First-principles data

ScHf3 [P63/mmc]
functional: the Boltzmann equation for a metal (on r²SCAN's electron-phonon coupling, with PBEsol's spin-orbit correction)
r2SCAN electron mean free path at 300 K, including any spin-orbit correction: 5.0 nm
r2SCAN electron-phonon resistivity at 300 K, SOC-corrected where applicable: 47.55 micro-ohm cm
electrical resistivity of a square nanowire 8 nm wide at 300 K (r2SCAN, with any SOC correction): 53.1 micro-ohm cm
electron Drude lifetime τD at T = 300 K from r2SCAN, with spin–orbit correction if any: 11.0 fs
r2SCAN electrical resistivity anisotropy ratio (max/min, including any SOC correction): 1.02
phonon-limited resistivity at 300 K along the most conductive direction (r2SCAN, with any spin-orbit correction): 47.25 micro-ohm cm

ScHfPt6 [P63/mmc]
functional: r²SCAN
K0: 232 GPa

YMg3Ga2 [P6/mmm]
functional: r²SCAN
net magnetic moment μ: 0.00 μB per atom

A15 Nb3Ga [Pm-3n], (100) surface
functional: r²SCAN
surface energy γ: 2.16 J/m^2

ordered Y2Te0.5S2.5 [C2/m, no. 12]
functional: r²SCAN
net magnetic moment μ: 0.00 μB per atom

MnO4V [Imma, no. 74]
functional: r²SCAN+DMFT at 600 K with no U on the anions, paramagnetic, at long wavelengths
long-wavelength index of refraction from dynamical mean-field theory: 2.72

strontium gallium tantalate (Sr2GaTaO6) [I4/m, no. 87]
functional: PBE0
heat of formation: -2.88 eV atom⁻¹

CdTi2O5 [Cmcm]
functional: Boltzmann equation in the hybrid HSE06
mean phonon Γ/ω (HSE06, 300 K): 8.7 %

RhSiY [Pnma, no. 62]
functional: r²SCAN
modulus of rigidity (G): 67 GPa
Young's modulus E: 171 GPa

MgSbZr [I4/mmm, no. 139], (001)-oriented surface
functional: r²SCAN
WF: 3.50 eV

Ni6GaAs [P4/mmm]
functional: G₀W₀@r²SCAN
inelastic lifetime τ of 2 eV electrons in the G0W0 approximation: 6.3 fs
G0W0 electron inelastic scattering length at 2 eV: 5.0 nm
G0W0 electron inelastic scattering length at 5 eV: 1.6 nm
G0W0 hole lifetime at 2 eV: 2.0 fs
hole IMFP at 2 eV (G0W0): 0.3 nm

211 MAX phase vanadium aluminium carbide
functional: r²SCAN
crystallographic density Dx: 4.92 g/cm3
ΔE vs. competing phases: -41 meV atom⁻¹
density of states at the Fermi energy: 0.59 per eV per atom
experiment: density = 4.81 g/cm³ (polycrystal)

Al4As4CdSe [Imm2, no. 44]
functional: r²SCAN
heat of formation: -0.64 eV atom⁻¹

Ge3Te4 [R-3m], (01-15) surface
functional: r²SCAN
WF: 4.57 eV

AgAsS2 [R-3, no. 148]
functional: r²SCAN+rVV10
mean atomic volume: 21.2 Å³ per atom
experiment: volume = 21.44 Å³/atom (diffraction)

Ce2Pt3Al5 [Cmc21], no spin
functional: r²SCAN
mean atomic volume: 18.5 Å³ per atom

Al5La3O12 garnet
functional: HSE
net magnetic moment μ: 0.00 μB per atom

Cu4Ge4Sc3 [Immm, no. 71], (114)-oriented surface
functional: r²SCAN
surface energy γ: 1.49 J/m^2

scheelite-type silver(I) perrhenate
functional: G0W0 with spin-orbit coupling
calculated VBM–CBM gap: 3.77 eV

Ca2CoO3 [Immm, no. 71], (110)-oriented surface
functional: r²SCAN+rVV10
ionization potential: 3.53 eV

GaO6TeY [P-31c, no. 163], temperature: 300
functional: HSE
κL,c (300 K, BTE, HSE06): 8.77 W m-1 K-1

Ga3RuY [Pm-3m, no. 221]
functional: r²SCAN
median-to-maximum ratio of the plasma frequencies along the three principal axes: 1
α_sol (flat surface): 47 %
visible light transmittance of a film 10 nm thick: 20 %
localized surface plasmon resonance quality factor −ε1/ε2 at 300 nm: 0.03
reflectance (300 nm): 48 %
difference in reflectivity between polarization directions at a wavelength of 300 nm: 0 points

B2 TiZn
functional: r²SCAN, with independent particles
imaginary part of the film's refractive index at 193 nm: 1.56
n_film(193 nm): 2.65

C3In2N6 [R-3c, no. 167]
functional: r²SCAN
calculated smallest direct gap: 2.63 eV

Ca2CuN2Ni [Pmmm, no. 47]
functional: r²SCAN
phonon-limited resistivity at 300 K along the most conductive direction (r2SCAN, with any spin-orbit correction): 1.34 micro-ohm cm

lanthanum stannate (La2Sn2O7) [Fd-3m, no. 227]
functional: r²SCAN with independent particles and HSE06's gap, where absorption reaches 1 per μm
remark: 0.49 eV above the gap
photon energy at which the absorption coefficient reaches 1 μm⁻¹: 4.89 eV

C2GaV3 [P6_3/mmc, no. 194]
functional: r²SCAN
K0: 216 GPa

ordered In0.25Al0.75Sb [P-43m, no. 215]
functional: HSEsol
static k value: 12.1

Fe38O39 [P-1, no. 2]
functional: r²SCAN+U
K0: 171 GPa

Ti4Ir3 [I4/mmm]
functional: r²SCAN
K0: 213 GPa

InSeY2 [Cmcm, no. 63]
functional: phonons alone in r²SCAN, at 300 K
r2SCAN electron mean free path at 300 K, including any spin-orbit correction: 6.0 nm
ρph(300 K): 46.53 micro-ohm cm

GaNi2O4 [Fd-3m, no. 227]
functional: r²SCAN
largest atomic magnetic moment: 1.33 Bohr magnetons
saturation magnetisation μ_0M_s: 0.51 T
magnitude of the spin polarisation P at the Fermi energy: 100 %
magnetic energy difference ΔE = E_other − EFM (lowest-energy other order): 8 meV per magnetic atom